First-principles data

PrSF [P4/nmm] by PBE → formation energy -2.98 eV atom⁻¹
CaO [I-43m] by r2SCAN → calculated direct gap Eg^dir 3.06 eV [measured: CaO (phase not stated): smallest direct gap 6.88 eV (2 K, at X)]
YCuS2 [Pnma] by r2SCAN+rVV10 → V/N 20.5 A^3/atom [measured: volume 21.06 Å³/atom (diffraction)]
Cs2MgH4 [I4/mmm] by r2SCAN → density ρ 3.54 g/cm³
Ra2LaBiO6 [I4/m] by r2SCAN → magnetic moment per atom 0.00 μB per atom
V3Os5Si [P3m1] by r2SCAN → formation energy -0.28 eV atom⁻¹
LiCaN [P63/mmc] by r2SCAN → modulus of elasticity in shear 63 GPa, Young's modulus E 152 GPa
Rb2Li3AlO4 [Ibam] by r2SCAN → magnetic moment per atom 0.00 μB per atom
HgGa2O2Se2 [P21] by r2SCAN → magnetic moment per atom 0.00 μB per atom
Mn2SnCl6 [Pnnm] by r2SCAN+U → formation energy -1.43 eV atom⁻¹
RbCrMo2O8 [P-3] by HSE06 → calculated E_gap 4.22 eV
Sc2CoSi2 [C2/m] by PBE → density ρ 4.22 g/cm³, formation energy ΔEcp relative to the most competing phases 3 meV/atom, cohesive energy of the solid 5.32 eV atom⁻¹, total DOS at the Fermi energy 0.72 per eV per atom
FePt2AuO6 [Cmmm] by r2SCAN+U → formation energy -0.75 eV atom⁻¹
KPF6 [F-43m] by PBE0 → magnetic moment per atom 0.00 μB per atom
LiTaN2 [R-3m] by PBE → formation energy -1.03 eV atom⁻¹
BaLaCu4O8 [Immm] by r2SCAN → density ρ 5.41 g/cm³, formation energy ΔEcp relative to the most competing phases 37 meV/atom, cohesive energy of the solid 4.77 eV atom⁻¹, total DOS at the Fermi energy 0.34 per eV per atom